Simulation summary

| compound | symmetry | system | theory | remark | highest zone-center phonon [cm⁻¹] | observed |
|---|---|---|---|---|---|---|
| KSnClI<sub>2</sub> | P2<sub>1</sub>/m | - | rVV10 | without LO-TO splitting | 254 | - |
| fluorite-type HgF<sub>2</sub> | - | - | PBEsol | without LO-TO splitting | 231 | - |
| Sn<sub>3</sub>Si<sub>6</sub>C | Imm2 | at p = 2 GPa | r2SCAN | without LO-TO splitting | 505 | - |
| rock-salt SrO | Fm-3m | - | sX-LDA | doubtful: the cell isn't fully relaxed; without LO-TO splitting | 239 | highest zone-centre phonon 224 cm⁻¹ |
| K-Li-Bi compound KLi<sub>5</sub>Bi<sub>2</sub> | P3m1 | - | r2SCAN | without LO-TO splitting | 422 | - |
| PbSnTe<sub>2</sub> (lead tin telluride) | R3m | under uniaxial strain of -1.2% in the [1-100] direction | CHGNet 0.3.0 (machine-learned potential) | without LO-TO splitting | 98 | unstrained Pb0.5Sn0.5Te (alloy, cubic rocksalt, Fm-3m): highest zone-centre phonon 29.04 cm⁻¹ (5 K, inelastic neutron scattering) |
| Li<sub>2</sub>ZnAsS<sub>4</sub> | I-42m | - | PBEsol | without LO-TO splitting | 384 | - |
| V-Ru-Fe compound VRuFe<sub>4</sub> | F-43m | in the TaRuFe<sub>4</sub> lattice | r2SCAN | doubtful; without LO-TO splitting | 435 | - |
| Mg-Y-Ir-Ga compound MgYIr<sub>2</sub>Ga<sub>2</sub> | P-3m1 | under biaxial strain of +2% in the (0001) plane | r2SCAN | without LO-TO splitting | 280 | - |
| Zn<sub>2</sub>SiO<sub>4</sub> | I-42m | at p = 12 GPa | PBEsol | without LO-TO splitting | 954 | - |
| alpha-PbO2-type SnO<sub>2</sub> | Pbcn | under biaxial strain of +1.6% in the (001) plane | r2SCAN | without LO-TO splitting | 720 | unstrained SnO2 (rutile, P42/mnm): highest zone-centre phonon 776 cm⁻¹ (single crystal, B2g, Raman) |
| smithsonite (ZnCO<sub>3</sub>) | R-3c | at p = 1.5 GPa | PBEsol | without LO-TO splitting | 1409 | ZnCO3 (R-3c) at ambient pressure: highest zone-centre phonon 1408 cm⁻¹ (powder, Raman) |
| Lu<sub>2</sub>CN<sub>2</sub>O<sub>2</sub> | P6<sub>3</sub>/mmc | - | PBEsol | without LO-TO splitting | 2230 | - |
| zincblende CuO | - | under uniaxial strain of +1.2% in the [110] direction | r2SCAN | without LO-TO splitting | 320 | unstrained CuO (monoclinic (tenorite), C2/c): highest zone-centre phonon 625 cm⁻¹ (powder, 300 K, Raman spectroscopy) |
| monteponite (CdO) | - | under biaxial strain of -1.6% in the (001) plane | HSE06 | without LO-TO splitting | 293 | unstrained CdO (rocksalt, Fm-3m): highest zone-centre phonon 262 cm⁻¹ (infrared measurements) |
| Hf<sub>3</sub>Se<sub>2</sub> (hafnium selenide) | I4/mmm | under uniaxial strain of +0.5% in the [110] direction | rVV10 | without LO-TO splitting | 185 | - |
| ZnGaAlS<sub>2</sub>O<sub>2</sub> | C2 | under biaxial strain of +2% in the (001) plane | MACE-MPA-0 (machine-learned potential) | without LO-TO splitting | 652 | - |
| Ca-Ag-In compound CaAgIn<sub>5</sub> | P4/mmm | - | PBEsol | without LO-TO splitting | 183 | - |
| Cs2KRbAu2P2 | Pm | at 2 GPa | r2SCAN | without LO-TO splitting | 322 | - |
| RaMgPH | P3m1 | +1% biaxial strain parallel to (0001), zero out-of-plane strain | PBEsol | without LO-TO splitting | 930 | - |
| Mg<sub>2</sub>AuAs (magnesium gold arsenide) | Fm-3m | - | r2SCAN | without LO-TO splitting | 220 | - |
| Ba-Mg-La compound BaMg<sub>3</sub>La<sub>2</sub> | P4/mmm | - | r2SCAN | without LO-TO splitting | 199 | - |
| CsLaS<sub>2</sub> (cesium lanthanum sulfide) | P6<sub>3</sub>/mmc | in the CsTbS<sub>2</sub> lattice | PBEsol | without LO-TO splitting | 299 | - |
| I<sub>8</sub>BrCl<sub>3</sub> | P1 | -2.25% biaxial strain parallel to (100), zero out-of-plane strain | r2SCAN+D3(BJ) | without LO-TO splitting | 315 | - |
| ZrMo<sub>2</sub>Se<sub>8</sub> (zirconium molybdenum selenide) | C2/m | - | r2SCAN+D3(BJ) | without LO-TO splitting | 335 | - |
| anatase (TiO<sub>2</sub>) | - | under uniaxial strain of +1.5% in the [110] direction | PBEsol | without LO-TO splitting | 614 | unstrained TiO2 (anatase, I41/amd): highest zone-centre phonon 639 cm⁻¹ (powder, Raman) |
| orthorhombic PdSi | - | under biaxial strain of -3.6% in the (100) plane | HSE03 | without LO-TO splitting | 404 | - |
| LiRuF<sub>6</sub> (lithium ruthenium fluoride) | P312 | - | GAM | without LO-TO splitting | 594 | - |
| fluorite-type NiSi<sub>2</sub> | - | under biaxial strain of -2.25% in the (110) plane | HSE06 | without LO-TO splitting | 373 | - |
| zinc-blende CdTe | F-43m | +0.8% uniaxial strain along [110] | HSE06 | without LO-TO splitting | 136 | unstrained CdTe (F-43m): highest zone-centre phonon 141 cm⁻¹ (Raman scattering) |
| Ca-Ag-Au compound Ca<sub>8</sub>AgAu<sub>3</sub> | P422 | - | r2SCAN | without LO-TO splitting | 190 | - |
| InTe (indium telluride) | R3m | under biaxial strain of -4.5% in the (0001) plane | rev-vdW-DF2 | without LO-TO splitting | 208 | - |